Computed values

Q: What does SCC-DFTB (tight binding) give for face-centered cubic silver (at 3 gigapascals)?
A: The volume is 18.7 Å³ per atom.
When Ag (Fm-3m) at ambient pressure is measured, the volume is 17.06 Å³/atom (diffraction).

Q: What does PET-OMAD-S (machine-learned potential) give for monoclinic As1 Nb3 P2 (space group #8) (Cm atomic arrangement with 50% mixed pairs)?
A: The volume is 16.1 Å³ per atom.

Task: estimate the revTPSS result for monoclinic C1 O8 Si3 (space group #12).
Answer: volume 7.7 Å³ per atom

Q: What does r2SCAN+rVV10+SOC give for tetragonal Ge1 O3 Ti1 (space group #99)?
A: The volume is 12.3 Å³ per atom.

Task: estimate the DFT (PBEsol) result for orthorhombic As1 Co1 Ir1 P1 (space group #25).
Answer: volume 14.0 Å³ per atom

Q: What does rev-vdW-DF2 give for monoclinic Ge2 S1 Se1 (space group #11) (under uniaxial strain of -2.4% in the [100] direction)?
A: The volume is 22.0 Å³ per atom.

Task: estimate the AM05 result for wurtzite aluminum nitride.
Answer: volume 10.5 Å³ per atom
When it is measured, the volume is 10.43 Å³/atom (diffraction).

Q: What does DFT (r2SCAN) give for rhombohedral Pb2 S1 Se1 (space group #166)?
A: The volume is 28.0 Å³ per atom.

Task: estimate the DFT (PBE) result for rutile titanium dioxide.
Answer: volume 10.7 Å³ per atom
Measurements on it find a volume of 10.41 Å³/atom (diffraction).

Task: estimate the DFT-LDA result for SiSn (space group Pmma) (-2% uniaxial strain along [010]).
Answer: volume 25.9 Å³ per atom

Task: estimate the MACE-MPA-0 (machine-learned potential) result for rhombohedral Ga1 In1 S3 (space group #148).
Answer: volume 20.7 Å³ per atom

Task: estimate the r2SCAN+D3(BJ) result for SrTiO3 (space group P63/mmc).
Answer: volume 12.2 Å³ per atom
In experiments on SrTiO3 (Pm-3m), the volume is 11.85 Å³/atom (diffraction).